Q: What does PET-OMAD-S (machine-learned potential) give for GaBiV2O8 (gallium bismuth vanadium oxide) (P-1, triclinic) (remark: without LO-TO splitting)?
A: The ω_max(Γ) is 878 cm^-1.

Q: What does DFT (PBEsol) give for Pb3Ge2O7 (R-3c, rhombohedral) (remark: without LO-TO splitting)?
A: The ω_max(Γ) is 777 cm^-1.

Q: What does SevenNet-l3i5 (machine-learned potential) give for Mn2FeSi (manganese iron silicide) (F-43m, cubic) (remark: without LO-TO splitting)?
A: The ω_max(Γ) is 325 cm^-1.

Q: What does MACE-MPA-0 (machine-learned potential) give for Cr3FeS4 (chromium iron sulfide) (I-42m, tetragonal) (remark: without LO-TO splitting)?
A: The ω_max(Γ) is 317 cm^-1.

Q: What does PET-MAD-S 1.6 (machine-learned potential) give for antifluorite magnesium silicide (+1.6% [111] uniaxial strain) (remark: without LO-TO splitting)?
A: The ω_max(Γ) is 285 cm^-1.
Experimentally, unstrained Mg2Si (Fm-3m) has a highest zone-centre phonon of 267 cm⁻¹ (at 300 K).

Q: What does MACE-MPA-0 (machine-learned potential) give for LiAgCrO4 (I-4) (remark: without LO-TO splitting)?
A: The ω_max(Γ) is 827 cm^-1.

Q: What does DFT (r2SCAN) give for Cs2PoI6 (Fm-3m, cubic) (biaxially strained by +1.5% in the (110) plane) (remark: without LO-TO splitting)?
A: The ω_max(Γ) is 137 cm^-1.

Q: What does DFT (PBEsol) give for intermetallic Co2NiCu (P4mm, tetragonal) (remark: without LO-TO splitting)?
A: The ω_max(Γ) is 281 cm^-1.

Task: estimate the HSE06+D3(BJ) result for C7H10NO5P (P-1, triclinic) (remark: without LO-TO splitting).
Answer: ω_max(Γ) 3265 cm^-1

Task: estimate the PET-OMat-S (machine-learned potential) result for Ru3Ni3Ge2Si2 (Cm, monoclinic) (remark: without LO-TO splitting).
Answer: ω_max(Γ) 394 cm^-1

Q: What does PET-OMat-S (machine-learned potential) give for intermetallic AgCoCu2Al6 (P3m1, trigonal) (remark: without LO-TO splitting)?
A: The ω_max(Γ) is 356 cm^-1.

Task: estimate the PET-OMat-S (machine-learned potential) result for TiFeB2 (P21/c) (remark: without LO-TO splitting).
Answer: ω_max(Γ) 947 cm^-1

Q: What does MACE-MPA-0 (machine-learned potential) give for BAl4PSb4 (R3m) (remark: without LO-TO splitting)?
A: The ω_max(Γ) is 455 cm^-1.

Task: estimate the PET-OMat-S (machine-learned potential) result for LaPtGaSi (Cmcm) (remark: without LO-TO splitting).
Answer: ω_max(Γ) 318 cm^-1

Task: estimate the PET-OMAD-S (machine-learned potential) result for In2Al4P3As3 (P3m1) (remark: without LO-TO splitting).
Answer: ω_max(Γ) 443 cm^-1

Task: estimate the PET-MAD-S 1.6 (machine-learned potential) result for La4Cd4SiGe3 (C2) (remark: without LO-TO splitting).
Answer: ω_max(Γ) 311 cm^-1

Q: What does rVV10 give for C7H7NO3S (P-1, triclinic) (at a pressure of 2 GPa) (remark: without LO-TO splitting)?
A: The ω_max(Γ) is 3179 cm^-1.

Q: What does PET-OMat-S (machine-learned potential) give for HgZnSeTe (R3m, rhombohedral) (remark: without LO-TO splitting)?
A: The ω_max(Γ) is 193 cm^-1.

Task: estimate the MACE-MPA-0+D3(BJ) (machine-learned potential) result for Pb2Zn2S3Se (R3m, rhombohedral) (remark: without LO-TO splitting).
Answer: ω_max(Γ) 279 cm^-1

Task: estimate the PET-OMat-S (machine-learned potential) result for intermetallic TiMnPd6 (P4/mmm, tetragonal) (remark: without LO-TO splitting).
Answer: ω_max(Γ) 207 cm^-1

Task: estimate the DFT (PBEsol) result for intermetallic Mg2TiPb (P4/mmm, tetragonal) (remark: without LO-TO splitting).
Answer: ω_max(Γ) 280 cm^-1

Task: estimate the PET-OMat-S (machine-learned potential) result for Cr2In2C (chromium indium carbide) (P63/mmc, hexagonal) (remark: without LO-TO splitting).
Answer: ω_max(Γ) 615 cm^-1

Q: What does PET-OMat-S (machine-learned potential) give for intermetallic ZrFe2In5 (I4/mmm, tetragonal) (remark: without LO-TO splitting)?
A: The ω_max(Γ) is 191 cm^-1.

Task: estimate the DFT (r2SCAN) result for MgHg3S2Se2 (R3m, rhombohedral) (remark: without LO-TO splitting).
Answer: ω_max(Γ) 297 cm^-1

Task: estimate the PET-OMat-S (machine-learned potential) result for Sc2Co4SnGe (P4/nmm) (remark: without LO-TO splitting).
Answer: ω_max(Γ) 311 cm^-1

Task: estimate the PET-OMAD-S (machine-learned potential) result for Ga6Al2P5Sb3 (R3m) (remark: without LO-TO splitting).
Answer: ω_max(Γ) 422 cm^-1

Task: estimate the SevenNet-l3i5 (machine-learned potential) result for intermetallic PdNi4 (C2/m, monoclinic) (remark: without LO-TO splitting).
Answer: ω_max(Γ) 254 cm^-1

Q: What does PET-MAD-S 1.6 (machine-learned potential) give for intermetallic Pt4Au2InGa (P4/mmm, tetragonal) (remark: without LO-TO splitting)?
A: The ω_max(Γ) is 221 cm^-1.

Q: What does SevenNet-l3i5 (machine-learned potential) give for intermetallic Mg3WCu12 (P4/mmm, tetragonal) (remark: without LO-TO splitting)?
A: The ω_max(Γ) is 318 cm^-1.

Task: estimate the PET-OMat-S (machine-learned potential) result for intermetallic PdAu2Sn4 (R-3m, rhombohedral) (remark: without LO-TO splitting).
Answer: ω_max(Γ) 169 cm^-1

Task: estimate the DFT (PBEsol) result for PtGeTe (Pca21) (remark: without LO-TO splitting).
Answer: ω_max(Γ) 236 cm^-1

Task: estimate the DFT (PBEsol) result for PbHg5Se6 (lead mercury selenide) (C2/m, monoclinic) (remark: without LO-TO splitting).
Answer: ω_max(Γ) 145 cm^-1